First-principles data

Within r2SCAN meta-GGA, AlGaRaO$_4$ (space group P321, trigonal) is found to have a V/N of 16 Å^3/atom. Within r2SCAN+rVV10, Ge$_5$Te$_6$ (space group C2/m, monoclinic) is found to have a V/N of 27 Å^3/atom. Within r2SCAN meta-GGA, CuHf$_2$Ge$_4$ (space group Cmcm, orthorhombic) is found to have a V/N of 17 Å^3/atom. When it is measured, the volume is 16.57 Å³/atom (diffraction). Within r2SCAN+U, V$_2$O$_4$B (space group P2$_1$/c, monoclinic) is found to have a V/N of 10 Å^3/atom. Within r2SCAN meta-GGA, Cu$_4$Mg$_2$La$_3$ (space group C2/m, monoclinic) is found to have a V/N of 23 Å^3/atom. Within r2SCAN meta-GGA, AgZn2F6 (space group C2/m) is found to have a V/N of 13 Å^3/atom. Ga$_2$Pd$_4$Sr (space group P4$_2$/mnm, tetragonal) was studied in r2SCAN meta-GGA, where its V/N equals 18 Å^3/atom. Within r2SCAN meta-GGA, InBaGe$_2$ (space group Pnma, orthorhombic) is found to have a V/N of 28 Å^3/atom. C9H11NO3S (space group P-1) was studied in r2SCAN+rVV10, where its V/N equals 9 Å^3/atom. CuAsO$_3$ (space group R-3, rhombohedral) was studied in r2SCAN meta-GGA, where its V/N equals 11 Å^3/atom. Within r2SCAN+rVV10, ordered Cs$_{1.5}$Na$_{0.5}$HgCl$_4$ (space group P-3m1, trigonal) is found to have a V/N of 33 Å^3/atom. Ni$_2$La$_3$RaO$_8$ (space group Amm2, orthorhombic) was studied in r2SCAN+U, where its V/N equals 14 Å^3/atom. ZnCa$_4$Sr$_3$ (space group P4/mmm, tetragonal) was studied in r2SCAN meta-GGA, where its V/N equals 43 Å^3/atom. ordered Hf$_{0.5}$Ti$_{0.5}$Te$_2$ (space group P2/m, monoclinic) was studied in r2SCAN+rVV10, where its V/N equals 29 Å^3/atom. ZnPdRhMg (space group F-43m, cubic) was studied in r2SCAN meta-GGA, where its V/N equals 14 Å^3/atom. Within r2SCAN meta-GGA, GaZn$_3$Cu$_4$Ca$_2$ (space group P-4m2, tetragonal) is found to have a V/N of 17 Å^3/atom. GaNi$_4$Hf (space group F-43m, cubic) was studied in r2SCAN meta-GGA, where its V/N equals 13 Å^3/atom. Within r2SCAN+rVV10, tetraphosphorus pentasulfide (P$_4$S$_5$) (space group P2$_1$, monoclinic) is found to have a V/N of 24 Å^3/atom. As measured, P4S5 (P21/m) has a volume of 23.20 Å³/atom (diffraction). Al$_4$Ru$_5$Hf (space group P4/mmm, tetragonal) was studied in r2SCAN meta-GGA, where its V/N equals 14 Å^3/atom. Within r2SCAN meta-GGA, Ba3Ag2Sn4 (space group C2/m) is found to have a V/N of 34 Å^3/atom. Cs2AgHg2Br8 (space group C2/m) was studied in r2SCAN+rVV10, where its V/N equals 33 Å^3/atom. InPbCl$_3$ (space group R-3, rhombohedral) was studied in r2SCAN+rVV10, where its V/N equals 30 Å^3/atom. Within r2SCAN+U, CuPbTe$_2$O$_7$ (space group Pbcm, orthorhombic) is found to have a V/N of 14 Å^3/atom. In experiments on it, the volume is 13.47 Å³/atom (296 K, diffraction). Within r2SCAN meta-GGA, AlAg$_2$ (space group P2$_1$/m, monoclinic) is found to have a V/N of 17 Å^3/atom.